{"formula": "MnAlTe", "sg": "F-43m", "xc": "DFT-r2SCAN", "remark": "not the ground state; without LO-TO splitting", "ω_max(Γ) [cm^-1]": 63}
{"formula": "hexagonal AuGaSSe", "sg": "P63mc", "case": "at the lattice parameters of InGaSSe", "xc": "r2SCAN+D3(BJ)-ATM", "computed bandgap energy [eV]": 0.00}
{"formula": "monoclinic hafnium oxide", "sg": "P21/c", "case": "at 2 gigapascals", "measured": "HfO2 (P21/c) at ambient pressure: volume = 11.53 Å³/atom (diffraction)", "xc": "DFT-PBEsol", "average volume per atom [Å3/atom]": 11.2}
{"formula": "monoclinic In2GaP2As", "sg": "Cm", "xc": "DFT-PBEsol", "lowest optical phonon frequency at Γ (imaginary shown as negative) [cm^-1]": 57.80, "lattice thermal conductivity at 300 K, averaged over x, y and z [W m-1 K-1]": 22.59, "isotropic average of the lattice thermal conductivity tensor at 300 K in the absence of isotopic disorder [W m-1 K-1]": 22.74}
{"formula": "tetragonal CrMoNi10", "sg": "I4/mmm", "xc": "PET-OMat-S (machine-learned potential)", "v_t (polycrystal) [km s⁻¹]": 3.131, "θ_D^el [K]": 465.7}
{"formula": "orthorhombic CrNb2CN2", "sg": "Immm", "xc": "DFT-PBEsol", "ΔE_f [eV atom⁻¹]": -0.76}
{"formula": "NiZnGa", "sg": "P42/mmc", "xc": "DFT-PBEsol", "intrinsic resistivity at 300 K [μΩ-cm]": 7.3}
{"formula": "hexagonal Ru3Pd3Ge2Si", "sg": "P-6", "xc": "PET-OMAD-S (machine-learned potential)", "average volume per atom [Å3/atom]": 14.3}
{"formula": "rhombohedral Ga7P2As5", "sg": "R3m", "xc": "DFT-r2SCAN", "average volume per atom [Å3/atom]": 22.0}
{"formula": "monoclinic Hf3MoSi2", "sg": "P2/m", "xc": "PBEsol+DMFT", "highest long-lived on-site d-electron moment in the paramagnetic (PM) phase [Bohr magnetons]": 0.067, "max. d-shell μ_inst [Bohr magnetons]": 1.649, "quasiparticle mass enhancement factor m*/m_b": 1.018}
{"formula": "monoclinic BaSr2Pb3S6", "sg": "C2/m", "case": "at the lattice parameters of BaCa2Pb3S6", "xc": "DFT-r2SCAN", "static dielectric constant κ": 24.8}
{"formula": "In2CN2O2", "sg": "P63/mmc", "xc": "SevenNet-l3i5 (machine-learned potential)", "lowest optical phonon frequency at Γ (imaginary shown as negative) [cm^-1]": 25.17}
{"formula": "infinite-layer SrCuO2", "xc": "PET-OMAD-S (machine-learned potential)", "C44 [GPa]": 48.68, "polycrystalline Poisson's ratio ν (Hill average)": 0.268, "polycrystalline longitudinal elastic wave velocity v_l [km s⁻¹]": 5.933, "v_t (polycrystal) [km s⁻¹]": 3.341, "θ_D^el [K]": 471.4}
{"formula": "BaPb2F6", "sg": "Immm", "xc": "DFT-PBEsol", "electron effective mass [mₑ]": 0.80}
{"formula": "monoclinic Cs2GaScO4", "sg": "P2/m", "xc": "DFT-HSE06", "computed bandgap energy [eV]": 3.52}
{"formula": "tetragonal La3Ga2", "sg": "I4/mmm", "xc": "AM05", "average DOS within approximately ±0.2 eV of the Fermi level [states/eV per atom]": 1.074}
{"formula": "rhombohedral InGeTe2", "sg": "R-3m", "case": "uniaxial strain ε = +1% along [1-100]", "xc": "optB88-vdW", "average DOS within approximately ±0.2 eV of the Fermi level [states/eV per atom]": 0.466, "average Fermi velocity [10⁵ m/s]": 6.802, "strain energy per atom [meV per atom]": 0.367, "σ_uniaxial (tensile > 0) [GPa]": 0.401}
{"formula": "orthorhombic ordered Mg0.75Zn0.25O", "sg": "Cmmm", "case": "biaxially strained by +2% in the (001) plane, cell otherwise fixed", "xc": "GW (G0W0@HSE06)", "computed bandgap energy [eV]": 6.02}
{"formula": "NaRb2TlF6", "sg": "R-3", "case": "-2.25% biaxial strain in the (0001) plane, other dimensions held", "xc": "DFT-r2SCAN", "computed bandgap energy [eV]": 4.51}
{"formula": "tetragonal CaNiC", "sg": "P42/mmc", "xc": "DFT-PBEsol", "compression modulus [GPa]": 103}
{"formula": "orthorhombic SrPdPt2O6", "sg": "Cmmm", "xc": "DFT-r2SCAN", "cell length a [angstrom]": 7.347, "b-axis length [angstrom]": 10.41, "c-axis length [angstrom]": 3.219, "mass density [g/cm3]": 9.176, "average nearest-neighbour interatomic distance [angstrom]": 2.056, "shortest bond length from Pd to its first coordination sphere [angstrom]": 2.026}
{"formula": "tetragonal Nb3V3Al2", "sg": "I4mm", "xc": "HSE03", "average DOS within approximately ±0.4 eV of the Fermi level [states/eV per atom]": 0.583, "highest Gamma-point phonon wavenumber of the calculated cell [cm^-1]": 342.8, "enthalpy of mixing ΔH_mix from the P4/mmm end members V3Al and Nb3Al [meV per atom]": 37.51}
{"formula": "Cd3In3P3SeS2", "sg": "Cm", "xc": "MACE-MPA-0 (machine-learned potential)", "compression modulus [GPa]": 56}
{"formula": "monoclinic ZnCd2O3", "sg": "Cc", "xc": "MACE-MPA-0 (machine-learned potential)", "shear modulus (VRH average) [GPa]": 23.41, "VRH Young's modulus [GPa]": 65.29, "polycrystalline Poisson's ratio ν (Hill average)": 0.394, "polycrystalline longitudinal elastic wave velocity v_l [km s⁻¹]": 4.678, "v_t (polycrystal) [km s⁻¹]": 1.954, "θ_D^el [K]": 265.3}
{"formula": "LaCoAs", "sg": "I41md", "case": "on the lattice of LaRhAs", "xc": "DFT (LDA)", "magnetic moment per atom [Bohr magnetons per atom]": 0.07}
{"formula": "orthorhombic Al5PAsSb3", "sg": "Imm2", "case": "at 1 gigapascals", "xc": "rev-vdW-DF2", "average volume per atom [Å3/atom]": 26.0}
{"formula": "orthorhombic Cd4HgS4Te", "sg": "Imm2", "case": "+1% equibiaxial strain in (001)", "xc": "DFT-r2SCAN", "computed bandgap energy [eV]": 0.70}
{"formula": "tetragonal Li2HgSiTe4", "sg": "I-42m", "xc": "WC", "electron effective mass [mₑ]": 0.12}
{"formula": "rhombohedral ordered Cd0.8Mg0.2Te", "sg": "R3m", "xc": "DFT-PBEsol", "ΔE_f [eV atom⁻¹]": -0.47}
{"formula": "orthorhombic ordered Mg1.5Zn0.5Cu", "sg": "Cmmm", "xc": "DFT-PBEsol", "polycrystalline longitudinal elastic wave velocity v_l [km s⁻¹]": 4.944, "v_t (polycrystal) [km s⁻¹]": 2.672, "θ_D^el [K]": 354.6}
{"formula": "orthorhombic ordered Rb0.5Li0.5Br", "sg": "Immm", "xc": "DD-RSH-CAM", "computed bandgap energy [eV]": 7.40}
{"formula": "tetragonal LiCuIn2Se4", "sg": "I-42m", "xc": "PET-OMat-S (machine-learned potential)", "average volume per atom [Å3/atom]": 26.0}